We ran vdW-DF2 on ZnTiF6 (zinc fluorotitanate) [#225] and found that its V/N is 15.6 Å^3/atom.
When gray arsenic is calculated with r2SCAN+D3(BJ), the V/N is 21.5 Å^3/atom. In the lab, it shows a volume of 21.53 Å³/atom (diffraction).
When CdI2-type ytterbium diiodide is calculated with r2SCAN+rVV10, the V/N is 39.1 Å^3/atom.
When Zn5MnPt6 [#71] is calculated with HSE12 (remark: not the ground state), the V/N is 14.4 Å^3/atom.